With r2SCAN, we obtain for V5RhPt4 in P4/mmm a lattice parameter along the a axis of 2.689 angstrom and a cell parameter along the c axis of 19.20 angstrom. With r2SCAN, we obtain for InGa4BAs6 in P-4m2 a lattice parameter along the a axis of 3.934 angstrom and a cell parameter along the c axis of 17.05 angstrom. Calculations on Ir substituting for Ni in ilmenite NiTiO3 in R-3 (1 in 8) with r2SCAN yield a lattice parameter along the a axis of 5.048 angstrom, a cell parameter along the c axis of 13.76 angstrom, an average distance from the dopant site to its 6 nearest neighbors of 2.062 angstrom and an atomic volume change ΔΩ/Ω0 of 0.984 %. With r2SCAN, we obtain for Sc4ZrCu5 in P4/mmm a lattice parameter along the a axis of 3.225 angstrom, a cell parameter along the c axis of 16.38 angstrom, a mass density of 5.741 g cm⁻³, a ⟨dNN⟩ of 2.804 angstrom and a shortest interatomic distance d_min of 2.800 angstrom. With r2SCAN, we obtain for a tin-on-selenium substitution in chalcopyrite copper aluminium diselenide in I-42d (1 out of 16) a lattice parameter along the a axis of 5.602 angstrom, a cell parameter along the c axis of 11.21 angstrom, an average distance from the dopant site to its 4 nearest neighbors of 2.590 angstrom and an atomic volume change ΔΩ/Ω0 of 1.680 %. Calculations on a phosphorus-on-carbon substitution in HfNb2CN2 in I4mm (1 out of 5) with r2SCAN yield a lattice parameter along the a axis of 3.187 angstrom, a cell parameter along the c axis of 13.82 angstrom, an average distance from the dopant site to its 6 nearest neighbors of 2.433 angstrom and an atomic volume change ΔΩ/Ω0 of 3.513 %. Calculations on a bismuth-on-molybdenum substitution in Ti4MoC4N in R-3m (1 out of 4) with r2SCAN yield a lattice parameter along the a axis of 3.085 angstrom, a cell parameter along the c axis of 37.58 angstrom, an average distance from the dopant site to its 6 nearest neighbors of 2.295 angstrom and an atomic volume change ΔΩ/Ω0 of 3.077 %. With r2SCAN, we obtain for an arsenic-on-selenium substitution in CdAl4P4Se in R3m (1 out of 4) a lattice parameter along the a axis of 3.913 angstrom, a cell parameter along the c axis of 49.35 angstrom, an average distance from the dopant site to its 4 nearest neighbors of 2.546 angstrom and an atomic volume change ΔΩ/Ω0 of -0.139 %. With r2SCAN, we obtain for Pt2CoCu4 in C2/m a lattice parameter along the a axis of 4.587 angstrom, a cell length b of 2.654 angstrom, a cell parameter along the c axis of 14.86 angstrom, a mass density of 12.98 g cm⁻³, a ⟨dNN⟩ of 2.553 angstrom and a mean separation ⟨d⟩ between cobalt and its 12 closest neighbors of 2.590 angstrom. With r2SCAN, we obtain for Ir4PtCu in Amm2 a lattice parameter along the a axis of 4.462 angstrom, a cell length b of 8.093 angstrom, a cell parameter along the c axis of 4.677 angstrom, a mass density of 20.20 g cm⁻³, a ⟨dNN⟩ of 2.689 angstrom and a mean separation ⟨d⟩ between platinum and its 12 closest neighbors of 2.715 angstrom. Calculations on a gadolinium-on-niobium substitution in niobium(II) oxide in Pm-3m (1 out of 12) with PBEsol yield a lattice parameter along the a axis of 4.230 angstrom, an average distance from the dopant site to its 4 nearest neighbors of 2.224 angstrom and an atomic volume change ΔΩ/Ω0 of 2.784 %. Calculations on a rhenium-on-molybdenum substitution in Mo4MnB2Si in Fmmm (1 out of 16) with PBEsol (remark: not the ground state) yield a lattice parameter along the a axis of 8.293 angstrom, a cell length b of 8.288 angstrom, a cell parameter along the c axis of 11.01 angstrom, an average distance from the dopant site to its 3 nearest neighbors of 2.261 angstrom and an atomic volume change ΔΩ/Ω0 of -0.293 %. With r2SCAN, we obtain for α-sodium cobalt oxide a lattice parameter along the a axis of 2.884 angstrom, a cell parameter along the c axis of 15.45 angstrom, a mass density of 5.099 g cm⁻³, a ⟨dNN⟩ of 2.027 angstrom and a shortest interatomic distance d_min of 1.935 angstrom. Experimentally, NaCoO2 (R-3m) has a = 2.886, c = 15.587 Å (O3-type layered, 300 K, hexagonal setting, synchrotron powder XRD). Calculations on MgAl2Se4 in I-42m with HSE06 yield a lattice parameter along the a axis of 5.453 angstrom, a cell parameter along the c axis of 11.90 angstrom, a mass density of 3.700 g cm⁻³, a ⟨dNN⟩ of 2.431 angstrom and a mean separation ⟨d⟩ between selenium and its 3 closest neighbors of 2.461 angstrom. With r2SCAN, we obtain for a palladium-on-nickel substitution (next to 8 Al, 4 Ir, 1 Ni and 1 Pt) in IrPtNi2Al4 in Cm (1 out of 8) a lattice parameter along the a axis of 5.788 angstrom, a cell length b of 5.783 angstrom, a cell parameter along the c axis of 6.907 angstrom, an average distance from the dopant site to its 14 nearest neighbors of 2.784 angstrom and an atomic volume change ΔΩ/Ω0 of 1.060 %. Calculations on Ga substituting for B in W3B2 in P4/mbm (1 in 12) with r2SCAN yield a lattice parameter along the a axis of 6.094 angstrom, a cell parameter along the c axis of 3.176 angstrom, a mean dopant–nearest-neighbour distance of 2.169 angstrom and an atomic volume change ΔΩ/Ω0 of 2.755 %. Calculations on SrHfV2O8 in P-1 with HSE06 yield a lattice parameter along the a axis of 8.870 angstrom, a cell length b of 5.718 angstrom and a cell parameter along the c axis of 7.348 angstrom. Calculations on a carbon-on-arsenic substitution (site 2 of 2) in In7P2As2Sb3 in Cm (1 out of 6) with r2SCAN yield a lattice parameter along the a axis of 7.541 angstrom, a cell length b of 4.351 angstrom, a cell parameter along the c axis of 25.38 angstrom, an average distance from the dopant site to its 4 nearest neighbors of 2.253 angstrom and an atomic volume change ΔΩ/Ω0 of -3.002 %. With PBEsol, we obtain for a gallium-on-germanium substitution in La2Co2GeSi in P4mm (1 out of 4) a lattice parameter along the a axis of 4.049 angstrom, a cell parameter along the c axis of 7.120 angstrom, an average distance from the dopant site to its 4 nearest neighbors of 2.413 angstrom and an atomic volume change ΔΩ/Ω0 of 0.026 %. Calculations on a vanadium-on-niobium substitution in a sheet of niobium oxydibromide (1 out of 8) with HSE06 yield a lattice parameter along the a axis of 3.879 angstrom, a cell length b of 6.990 angstrom, a thickness d from the bottommost to the topmost atom of 4.181 angstrom, an average distance from the dopant site to its 2 nearest neighbors of 1.848 angstrom and an areal strain based on area per atom of -0.782 %. Calculations on Ta substituting for Sc (site 1 of 2) in Sc4InSnC2 in P-6m2 (1 in 16) with r2SCAN yield a lattice parameter along the a axis of 3.355 angstrom, a cell parameter along the c axis of 14.88 angstrom, an average distance from the dopant site to its 3 nearest neighbors of 2.107 angstrom and an atomic volume change ΔΩ/Ω0 of -1.347 %. With r2SCAN, we obtain for Al4NP2As in Pmm2 a lattice parameter along the a axis of 3.726 angstrom, a cell length b of 3.729 angstrom and a cell parameter along the c axis of 10.28 angstrom. With r2SCAN, we obtain for CsTi5Se8 in C2/m a lattice parameter along the a axis of 19.13 angstrom, a cell length b of 3.652 angstrom and a cell parameter along the c axis of 9.253 angstrom. Calculations on Ti3NbAl2C2 in P3m1 with r2SCAN yield a lattice parameter along the a axis of 3.060 angstrom and a cell parameter along the c axis of 13.82 angstrom.